When ordered Ta$_{0.5}$Nb$_{0.5}$C (space group P$\bar{6}$m2, no. 187) is calculated with DFT (PBEsol), the density of states within about 0.2 eV of the Fermi level is 0.462 states/eV per atom.
We ran DFT (PBEsol) on InAlN2 (space group P3m1) (+4.5% biaxial strain in the (0001) plane) and found that its energy relative to the unstrained cell is 43.98 meV/atom and its mean in-plane stress, positive in tension is 11.34 GPa.
We ran GW (G0W0@PBE) on ordered Hf$_{0.75}$Ti$_{0.25}$O$_{2}$ (space group P$\bar{4}$m2, no. 115) and found that its calculated band gap is 3.91 eV.
We ran PBE+SOC on Sn3PbSe2Te2 (space group I4/mmm) (+3% biaxial strain in the (001) plane) and found that its energy relative to the unstrained cell is 18.68 meV/atom and its mean in-plane stress, positive in tension is 2.977 GPa.
When LaAgSb$_{2}$ (lanthanum silver antimonide) (space group P4/nmm, no. 129) ((100)-plane biaxial strain: -1.2%) is calculated with PET-OMAD-S (machine-learned potential), the volume is 25.1 Å³ per atom.
We ran PBE+D3 on MgHg$_{2}$N$_{2}$ (magnesium mercury nitride) (space group P$\bar{3}$m1, no. 164) and found that its density of states within about 0.2 eV of the Fermi level is 0.476 states/eV per atom.
We ran LDA (VWN) on GaVO4 (space group Cmmm) and found that its calculated smallest direct gap is 0.363 eV.
We ran DFT-LDA on CuAu-ordered GaSb$_{0.5}$As$_{0.5}$ (space group P$\bar{4}$m2, no. 115) (remark: without LO-TO splitting) and found that its highest zone-center phonon frequency is 245 cm⁻¹.
When AgGaC (silver gallium carbide) (space group F$\bar{4}$3m, no. 216) is calculated with DFT (PBEsol), the volume is 13.6 Å³ per atom.
When VWO$_{5}$ (vanadium tungsten oxide) (space group Pmn2$_{1}$, no. 31) (+2.4% biaxial (001) strain at constant perpendicular cell length) is calculated with r2SCAN meta-GGA, the largest spin moment on one atom is 0.968 μB, the energy relative to the unstrained cell is 12.44 meV/atom and the mean in-plane stress, positive in tension is 6.359 GPa.
We ran MACE-MPA-0 (machine-learned potential) on ScNbH$_{2}$ (scandium niobium hydride) (space group Pmmm, no. 47) (uniaxial ε_[100] = +2.4%, ε$_{⊥}$ = 0) and found that its energy relative to the unstrained cell is 3.158 meV/atom and its uniaxial stress, positive in tension is 3.509 GPa.
We ran HSE06@PBE on zincite (ZnO) (+3% biaxial (11$\bar{2}$0) strain at constant perpendicular cell length) and found that its calculated band gap is 2.23 eV. In experiments on unstrained ZnO (P63mc), the band gap is 3.4 eV.